Within PBE+D3, MgZnO2 in P3m1 (-1% biaxial strain in the (10-10) plane) is found to have a computed band gap E$_{g}$ of 1.87 eV. Experiment gives MgZnO2 (alloy, P63mc) a band gap of 4.5 eV (film).

Within MACE-MPA-0+D3(BJ) (machine-learned potential), ordered Mg$_{0.25}$Cd$_{0.5}$Hg$_{0.25}$S in Cm, #8 is found to have a lowest Γ-point phonon frequency excluding acoustic modes (imaginary reported as negative) of 27.26 1/cm.

potassium cadmium trichloride in Pm$\bar{3}$m, #221 was studied in HSE06@PBE, where its computed band gap E$_{g}$ equals 3.12 eV.

Within r²SCAN, K$_{2}$TaVO$_{6}$ in P4/mmm, #123 (remark: doubtful: the gap is so narrow that the bands may be inverted) is found to have a directionally averaged hole effective mass (harmonic mean) of 1.688 m0.

MoPb$_{2}$ in P6$_{2}$22, #180 was studied in MACE-MPA-0 (machine-learned potential), where its B$_{0}$ equals 71 GPa.

Within MS2, CePdGa$_{6}$ in P4/mmm, #123 is found to have an average volume per atom of 18.2 Å³ per atom.

ordered In$_{0.5}$Ga$_{0.5}$N in P3m1, #156 (ε$_{biax}$ = +1.5% in the (10$\bar{1}$0) plane, all other strains zero) was studied in PBE (remark: doubtful: the gap is so narrow that the bands may be crossed or inverted), where its computed minimum direct band gap equals 0.037 eV. When In0.5Ga0.5N (alloy, wurtzite, P63mc) is measured, the band gap is 1.75 eV (film, 295 K, optical absorption).

Within PBE, PdNiSi$_{2}$ in Pmc2$_{1}$, #26 (under biaxial strain of -1% in the (100) plane) is found to have an average volume per atom of 13.5 Å³ per atom.

Within revPBE, VAlO$_{3}$ in R32, #155 (uniaxial [11$\bar{2}$0] strain of +3%) is found to have a magnetization M of 0.40 μ_B/atom.

Within r²SCAN, HfMoAs$_{2}$O$_{2}$ in C2/m, #12 is found to have a computed band gap E$_{g}$ of 0.00 eV.

Within PBEsol, Ta$_{3}$VW$_{2}$N$_{6}$ in Pmm2, #25 (ε$_{biax}$ = +3% in the (001) plane, all other strains zero) is found to have a N(E) within ~0.4 eV of E$_{F}$ of 0.372 states/eV per atom, a strain energy per atom of 49.08 meV per atom and an avg. in-plane stress (+ = tension) of 24.28 GPa.

PdNi$_{6}$AgIn$_{4}$ in Pmm2, #25 (under biaxial strain of +2.25% in the (001) plane) was studied in PBE, where its computed band gap E$_{g}$ equals 0.00 eV.

Within PBEsol, L12 PtNi3 in Pm-3m (at 2 GPa) is found to have a N(E) within ~0.2 eV of E$_{F}$ of 1.636 states/eV per atom, an average v$_{F}$ of 2.544 10⁵ m/s, a spin polarization P close to the Fermi level of -66.46 % and a largest atomic spin magnetic moment of 0.755 μ_B.

Within PBEsol, HfZr2TiO8 in I-4 is found to have a computed minimum direct band gap of 3.483 eV.

Within PBEsol, PbSi$_{7}$C$_{8}$ in P3m1, #156 (under 20 GPa pressure) is found to have a lattice parameter along the a axis of 3.059 Å, a cell length c of 20.27 Å, a density ρ of 5.053 g/cm3, an average distance from each atom to its closest neighbor of 1.850 Å, a shortest Pb nearest-neighbour distance of 2.075 Å and a longest Pb–X distance (X = first-shell neighbor) of 2.197 Å.

Within PBE, CsCl-type CaHg in Pm$\bar{3}$m, #221 is found to have a N(E) within ~0.2 eV of E$_{F}$ of 0.560 states/eV per atom, an average v$_{F}$ of 7.877 10⁵ m/s, a Drude ħω_p (rms average over x, y and z) of 6.389 eV and a ⟨ρλ⟩ (orientational average) of 10.57 10⁻¹⁶ Ω m².

Within GLLB-SC, PbCdSe$_{2}$ in R3m, #160 is found to have a computed band gap E$_{g}$ of 2.15 eV.

AlGaNP in Pm, #6 (under +2.25% shear between [001] and [100]) was studied in r²SCAN, where its strain energy per atom equals 1.400 meV per atom and its shearing stress equals 1.290 GPa.

Within r²SCAN, Mg$_{3}$Hf$_{2}$O$_{7}$ in Cmc2$_{1}$, #36 is found to have an average volume per atom of 11.2 Å³ per atom.

Within PBE, CdGeNP in P3m1, #156 is found to have a density ρ of 5.106 g/cm3, an average distance from each atom to its closest neighbor of 2.080 Å, a lattice parameter along the a axis of 3.711 Å, a cell length c of 6.273 Å and an average P-site bond length (4 nearest neighbors) of 2.459 Å.

Within PBEsol, PtNi$_{3}$Ge$_{4}$ in R3, #146 is found to have a N(E) within ~0.2 eV of E$_{F}$ of 0.397 states/eV per atom.

Cu2GaAlO4 in C2/m was studied in r²SCAN, where its computed band gap E$_{g}$ equals 1.76 eV. In the lab, CuAl0.5Ga0.5O2 (alloy, R-3m) shows a band gap of 2.84 eV (optical absorption).

Within MACE-MPA-0 (machine-learned potential), ScGa$_{3}$O$_{6}$ in Cm, #8 (remark: without LO-TO splitting) is found to have a maximum zone-center phonon frequency (no LO-TO splitting) of 697 1/cm.

Sr$_{3}$HfPb$_{2}$O$_{9}$ in Cmmm, #65 was studied in SevenNet-0 (machine-learned potential), where its average volume per atom equals 15.3 Å³ per atom.